Computed values

[LDA] rock salt magnesium selenide, uniaxial ε_[001] = +3.6%, ε⊥ = 0: wavenumber of the lowest-lying optical phonon at the Brillouin zone centre (negative if imaginary) = 122.5 1/cm, mean high-frequency relative permittivity = 6.743, direction-averaged n(0) = 2.597, signed birefringence (nε − nω) = 0.023; vs experimental value: unstrained MgSe (rock salt, Fm-3m): refractive index 2.44 (at 589 nm); unstrained MgSe (rock-salt, Fm-3m): electronic permittivity 5.95
[r²SCAN] tetragonal LaVO4 (space group I41/amd) (remark: without LO-TO splitting): top zone-centre optical mode = 885 1/cm; vs experimental value: LaVO4 (P21/c): highest zone-centre phonon 882 cm⁻¹ (single crystal, polarized Raman)
[PBEsol] Sc2AgLiSe3Te (space group P1) (remark: without LO-TO splitting): top zone-centre optical mode = 314 1/cm
[PET-MAD-S 1.6 (machine-learned potential)] Au2CuSb2Sn (space group R3m) (remark: without LO-TO splitting): top zone-centre optical mode = 163 1/cm
[PBEsol+DMFT] Al4Pt2Rh (space group R-3m): largest persistent d-electron local moment in the paramagnet = 0.000 μ_B, largest instantaneous d-shell magnetic moment = 1.116 μ_B, quasiparticle mass renormalization = 1.017
[PBEsol] RhPt2Fe (space group I-4m2), at 4 gigapascals: wavenumber of the lowest-lying optical phonon at the Brillouin zone centre (negative if imaginary) = 126.7 1/cm
[TASK] AgCaN (space group P4_2/mmc): calculated min. direct gap = 0.966 eV
[r²SCAN] Mg3RhGa2 (space group Immm), +2% uniaxial strain along [100]: wavenumber of the lowest-lying optical phonon at the Brillouin zone centre (negative if imaginary) = 85.15 1/cm
[PBEsol+D3(BJ)-ATM] BiNaRbKF6 (space group F-43m), at the lattice parameters of KRbNaInF6 (remark: without LO-TO splitting): top zone-centre optical mode = 562 1/cm
[rSCAN] ZnCd2BeTe4 (space group R3m): calculated min. direct gap = 1.446 eV
[LDA] AgTeF6 (space group Fm-3m): DOS near EF (about ±0.2 eV) = 0.142 states/eV per atom
[HSE06] SrZnSn (space group P63/mmc): wavenumber of the lowest-lying optical phonon at the Brillouin zone centre (negative if imaginary) = 60.10 1/cm